When FeNi (P4/mmm) at ambient pressure is measured, the volume is 11.49 Å³/atom (diffraction). When FeNi in Pm-3m, #221 (pressure: 5 GPa) is calculated with LAK, the atomic volume is 11.8 Å^3/atom.
In the lab, unstrained LiCoF4 (P21/c) shows a volume of 10.61 Å³/atom (diffraction). We ran MACE-MPA-0 (machine-learned potential) on LiCoF4 in P21/c (-1% uniaxial strain along [100]) (remark: not the ground state) and found that its atomic volume is 11.6 Å^3/atom.
When ScTaO4 in Cmc21 (+1.5% uniaxial strain along [010]) is calculated with PBEsol, the atomic volume is 12.7 Å^3/atom.
When Zr6CN3 in R3, #146 is calculated with PET-MAD-S 1.6 (machine-learned potential), the atomic volume is 14.7 Å^3/atom.
We ran PBEsol on GeSi2O6 in C222, #21 (uniaxial strain ∥ [010]: +1%) and found that its atomic volume is 14.7 Å^3/atom.
When AuO2 in Fmmm (started as Fmmm (form 1)) is calculated with r2SCAN+rVV10, the atomic volume is 15.6 Å^3/atom.
When Ge3As4 in P63, #173 is calculated with PBEsol, the atomic volume is 26.3 Å^3/atom.
We ran PBEsol on B2NP in R3m, #160 and found that its atomic volume is 8.7 Å^3/atom.